First-principles data

[GW (G0W0 from r2SCAN)] α-MoZnO4: calculated bandgap = 5.93 eV [lab value: optical gap 3.96 eV (roughly, as the cut-off of a 2 mm thickness, at an unstated temperature, by optical transmission, on a single crystal)]
[r2SCAN+U] Ti15TaO32 (titanium tantalum oxide) (P-4m2): incompressibility = 196 GPa
[r²SCAN] Sr8RhAgAu2 intermetallic (P2/m): electronic density of states N(E_F) with SO coupling = 0.63 per eV per atom
[r²SCAN] V14CrIr intermetallic (Cmmm): resistivity–mean free path product along the worst axis = 10.6 ×10⁻¹⁶ Ω m², spin polarization P of the electric current = -1 %
[r²SCAN] SrInGa2 (Pnma): E_form = -0.50 eV atom⁻¹
[r2SCAN+U] Tl2CaFeF6 (thallium calcium iron fluoride) (I4/mmm): E_form = -2.80 eV atom⁻¹
[r²SCAN] Ta3Fe intermetallic (P4/mmm): minimum Ta–Fe interatomic distance = 2.70 Å, d_NN(Ta–Ta) = 2.84 Å
[r²SCAN] Y12ScC7 (yttrium scandium carbide) (R-3): E_form = -0.37 eV atom⁻¹